Computed values

When spinel cadmium chromium sulfide [Fd-3m, cubic] is calculated with RPBE, the ε_inf is 9.76. Experimentally, it has an electronic permittivity of 6.9 (295 K, far-infrared spectra). When γ-germanium(IV) nitride is calculated with r2SCAN-L, the heat of formation is 0.0 eV/atom. In experiments on Ge3N4 (phase not stated), the formation enthalpy is -61.9 kJ/mol (298 K). When Heusler SnMnRh2 is calculated with vdW-DF2 (remark: in its own antiferromagnetic order), the net magnetic moment μ is 0.0 Bohr magnetons per atom. When it is measured, the saturation moment per atom is 0.775 μB (L21, spontaneous magnetisation at 4.2 or 5 K). We ran HSE on lithium palladium boride (Li2Pd3B) [P4_332, cubic] and found that its average volume per atom is 13 Å³/atom. Experiment gives it a volume of 12.83 Å³/atom (diffraction). We ran vdW-DF2 on lithium calcium osmium oxide (LiCa3OsO6) [R-3c, rhombohedral] and found that its average volume per atom is 13 Å³/atom. When it is measured, the volume is 12.17 Å³/atom (290 K, diffraction). We ran an optimally tuned hybrid with spin-orbit coupling on Nb2K3AsSe11 [Cc, monoclinic] (structure relaxed with r2SCAN+rVV10) and found that its calculated E_g^dir is 2.22 eV. When zinc-blende AlP [F-43m] is calculated with PET-MAD, harmonic, on a structure that the potential relaxed and DFT didn't (remark: without LO-TO splitting), the highest-frequency Γ mode without LO–TO splitting is 433 cm⁻¹. In experiments on it, the zone-centre TO phonon is 54.62 meV (zincblende, 300 K). When rhombohedral CsGeBr3 [R3m] is calculated with PBE+D3, the heat of formation is -1.2 eV/atom. We ran r2SCAN+D3, Reuss's bound, as under hydrostatic pressure on dicalcium cuprate [Immm, orthorhombic] and found that its incompressibility is 124 GPa. We ran B3LYP on hauerite (manganese disulfide) [Pa-3, cubic] and found that its calculated E_g^dir is 2.86 eV. We ran GGA-PBEsol on zinc indium sulfide (Zn3In2S6) [P3m1, trigonal] and found that its cell parameter along the c axis is 18.105 Å. When Zn3In2S6 (P3m1) is measured, a = 3.87, c = 18.9 Å (X-ray diffraction). When AlB2-type TaB2 [P6/mmm] is calculated with optB88-vdW, the elastic constant C33 is 416 GPa, the elastic constant C44 is 195 GPa and the elastic constant C66 is 220 GPa.